Simulation summary

compound  symmetry  case  method  remark  V/N [Å³/atom]  experiment
wurtzite aluminum monophosphide  P6$_{3}$mc, #186  -  PET-OMat-S (machine-learned potential)  -  20.9  -
MoS$_{4}$W  P$\bar{6}$m2, #187  -  GFN1-xTB (tight binding)  doubtful: it relaxed to a cell whose proportions differ from the given one's by over 8%  17.3  -
Se$_{4}$SnTi  I$\bar{4}$, #82  (1+1) SL  PW91  -  31.7  -
MoSeTe  R3m, #160  -  PBE+D3(BJ)  -  21.9  -
AsW  P6$_{3}$mc, #186  -  DFT-PBE  -  17.5  -
CGe$_{2}$Si$_{2}$Sn  Imm2, #44  -  DFT-PBEsol  -  19.0  -
HfN$_{2}$Zr  P$\bar{6}$m2, #187  -  PET-MAD-S 1.6 (machine-learned potential)  -  11.8  -
HfPdSi$_{4}$TiZr  Pm, #6  (2+2) SL  PET-OMat-S (machine-learned potential)  -  16.3  -
CdSeTeZn  Pmm2, #25  (3+3) SL  DFT-PBEsol  -  27.8  -
hcp Ir  P63/mmc  -  DFT-PBEsol  -  14.1  Ir (Fm-3m): volume 14.15 Å³/atom (diffraction)
Cu2InSb  Pmn21  -  DFT (LDA)  -  17.4  -
Li$_{2}$SSeV  Cmm2, #35  (2+2) SL  SevenNet-l3i5 (machine-learned potential)  -  19.2  -
AlInP$_{2}$  Pmc2$_{1}$, #26  -  DFT (LDA)  -  22.3  -
FeNi$_{2}$Pt  P2/m, #10  -  DFT-PBE  -  12.6  -
Fe$_{3}$Mn$_{3}$Sn$_{2}$  P$\bar{6}$m2, #187  -  DFT-PBEsol  -  13.2  -
TlPbI$_{3}$ (thallium lead triiodide)  Cmcm, #63  -  DFT (LDA)  -  38.1  volume 40.81 Å³/atom (diffraction)
Nb4CNO2  R-3m  2 + 2 superlattice  MACE-MPA-0 (machine-learned potential)  doubtful: it relaxed to a cell whose proportions differ from the given one's by over 8%  11.5  -
NaLiNb2O6  R3  1 + 1 superlattice  vdW-DF-C09  -  11.4  -
CuGeO$_{2}$  P3m1, #156  -  DFT-PBE  -  13.5  -
wurtzite gallium(III) antimonide  -  -  DFT-PBEsol  -  28.5  -
Co$_{4}$TiW  F$\bar{4}$3m, #216  -  MACE-MPA-0 (machine-learned potential)  -  12.2  -
PdFePtNi  Pmmm  -  MACE-MPA-0 (machine-learned potential)  -  13.7  -
N$_{2}$OSiZr  Cc, #9  -  SevenNet-l3i5 (machine-learned potential)  -  15.7  -
AlBN$_{2}$  P3m1, #156  -  RPBE  -  8.4  -